Computed values

| crystal | symmetry | system | functional | result | lab value |
|---|---|---|---|---|---|
| KZn2Al2 | I4/mmm, No. 139 | - | DFT (LDA) | ΔH<sub>f</sub> 0.10 eV/atom | - |
| In6WO12 | R-3 | +2% uniaxial strain along [11-20] | DFT (LDA) | theoretical lowest direct band-gap energy E<sub>dir</sub> 2.033 eV | - |
| α-PbO2-type titanium(IV) oxide | - | - | GFN1-xTB (tight binding) | theoretical lowest direct band-gap energy E<sub>dir</sub> 2.034 eV | TiO2 (anatase, I41/amd): smallest direct gap = 3.5 eV |
| HT-clinoenstatite magnesium metasilicate | - | +0.5% uniaxial strain along [100] | DFT-PBE | strain-induced change in total energy 0.084 meV/atom; uniaxial stress (tension positive) 0.650 GPa | - |
| Ge<sub>2</sub>ZrTiO<sub>6</sub> | P4/mmm | - | DFT-PBEsol | CBM effective mass 0.26 m_0 | - |
| InAlSb<sub>2</sub> | Cm | -0.5% biaxial strain in the (100) plane | LDA (VWN) | density of electronic states g(E) within roughly 0.2 eV on either side of the Fermi level 0.441 states/eV per atom | - |
| MgZnO2 | P4/mmm | - | rigid-ion Morse (force field) | volume 9.3 Å^3/atom | - |
| GaBAs<sub>2</sub> | P-4m2 | - | DFT-PBEsol | theoretical lowest direct band-gap energy E<sub>dir</sub> 0.589 eV | - |
| Cd<sub>3</sub>SSe<sub>2</sub> | Cm | - | SevenNet-0 (machine-learned potential) | ΔH<sub>f</sub> -0.63 eV/atom | - |
| Ru<sub>5</sub>Ir | R32 | -1% uniaxial strain along [11-20] | DFT-PBEsol | volume 13.4 Å^3/atom | - |
| Ga<sub>2</sub>AlNSb<sub>2</sub> | P3m1 | - | PET-OMat-S (machine-learned potential) | volume 23.4 Å^3/atom | - |
| vanadium(III) oxide bromide (VOBr) | - | ultrathin sheet, +4% uniaxial strain along a shortest lattice vector | DFT-PBEsol | density of electronic states g(E) within roughly 0.2 eV on either side of the Fermi level 0.737 states/eV per atom; spin polarisation near the Fermi level 100 %; maximum local spin moment 1.844 μ_B | - |
| Ti<sub>3</sub>V<sub>2</sub>N<sub>5</sub> | R-3m | +3% uniaxial strain along [0001] | PET-OMAD-S (machine-learned potential) | volume 9.0 Å^3/atom | - |
| rocksalt titanium(III) nitride | - | -0.75% biaxial strain in the (001) plane | PET-OMat-S (machine-learned potential) | volume 9.5 Å^3/atom | unstrained TiN (Fm-3m): volume = 9.51 Å³/atom (diffraction) |
| Heusler FeCo<sub>2</sub>Si | - | - | DFT-PBEsol | magnetic moment per atom 1.30 μB/atom | saturation moment per atom = 1.5 μB (Heusler L2_1, low temperature magnetometry) |
| MoAl | R-3m | - | PW91 | volume 15.7 Å^3/atom | - |
| Cd2HgZnSe4 | Cm | +1% biaxial strain in the (001) plane | DFT-PBE | strain-induced change in total energy 1.060 meV/atom; mean in-plane stress σ<sub>∥</sub> (positive = tensile) 0.593 GPa | - |
| BaSnZr<sub>2</sub>O<sub>6</sub> | Pmm2 | - | HSE06@PBE | theoretical lowest direct band-gap energy E<sub>dir</sub> 4.195 eV | - |
| Sn2ZrGeS4Se4 | C2, no. 5 | - | DFT (r2SCAN) | ΔH<sub>f</sub> -0.61 eV/atom | - |
| Ti2CSe2 | I4/mmm | - | r2SCAN+rVV10 | lowest zone-centre optic mode frequency (negative when imaginary) 138.7 cm-1 | - |
| NbPF | Cmmm | - | vdW-DF | density of electronic states g(E) within roughly 0.2 eV on either side of the Fermi level 0.441 states/eV per atom | - |
| lanthanum orthotantalate (LaTaO<sub>4</sub>) | C2/c | on the lattice of YTaO4 | DFT-PBE | G<sub>VRH</sub> 70.39 GPa; Hill-averaged Young's modulus 189.3 GPa; Poisson's ratio from the Hill-averaged bulk and shear moduli 0.345; longitudinal sound speed in the polycrystalline material 5.927 km/s; S-wave velocity of the polycrystalline material 2.883 km/s | - |
| wurtzite gallium mononitride | P6<sub>3</sub>mc | +2.4% biaxial strain in the (10-10) plane, other dimensions held | Tersoff (force field) | lowest zone-centre optic mode frequency (negative when imaginary) 155.2 cm-1 | - |
| V<sub>2</sub>WMoS<sub>8</sub> | P-6m2 | +1.5% biaxial strain in the (0001) plane | DFT (r2SCAN) | magnetic moment per atom 0.17 μB/atom | - |